Computed values

Q: What does DFT-PBE give for the (11-20) surface of TaSiC2 (R3m) (6.4 Å film)?
A: The E_vac − E_CBM is 4.04 eV.

Q: What does DFT-PBE give for the (11-20) surface of AlB2 (P6/mmm) (9.0 Å film)?
A: The WF is 4.73 eV.

Q: What does DFT-PBE give for the Ga1 Hf2 (1 0 1) surface (I4/mcm, tetragonal) (6.2 Å slab)?
A: The nearest-neighbor distance averaged over all atoms is 2.771 angstrom, the slab thickness between the outermost nuclei is 4.520 angstrom and the minimum interatomic distance is 2.715 angstrom.

Q: What does MACE-MPA-0 (machine-learned potential) give for antimony incorporated on the arsenic sublattice (site 1 of 2) in ordered AlP0.6As0.4 (R3m, rhombohedral) (site fraction 1/6)?
A: The energy of substitution is 0.99 eV.

Task: estimate the MACE-MPA-0 (machine-learned potential) result for Al2 As1 Ga1 P2 (Cm, monoclinic).
Answer: Hill-averaged shear modulus GH 41.52 GPa, VRH-averaged elastic modulus E 107.6 GPa, Hill-averaged Poisson ratio 0.295, calculated Vickers hardness (empirical relation) 6.269 GPa, longitudinal sound velocity vl (polycrystalline) 6.541 km/s and transverse acoustic velocity vT in polycrystalline form 3.525 km/s

Task: estimate the DFT-PBE result for a nanosheet of ordered W0.25Mo0.75S0.25Se1.75 (Cm, monoclinic) (2-layer) (remark: doubtful).
Answer: ionisation energy 5.24 eV

Task: estimate the DFT-PBE result for BaReH9 (barium nonahydridorhenate) (P6_3/mmc, hexagonal).
Answer: density ρ 4.768 g cm⁻³, nearest-neighbor distance averaged over all atoms 1.797 angstrom, cell parameter a 5.255 angstrom, unit-cell parameter c 9.688 angstrom and average bond length from Ba to its 18 closest atoms 2.865 angstrom
As measured, it has a density of 4.86 g/cm³ and a = 5.288, c = 9.322 Å (powder, synchrotron X-ray diffraction).

Q: What does DFT (LDA) give for a nanosheet of InBr3 (indium(III) bromide) (C2/m, monoclinic) (2-layer)?
A: The hole conductivity effective mass (directional harmonic mean) is 2.326 m_e.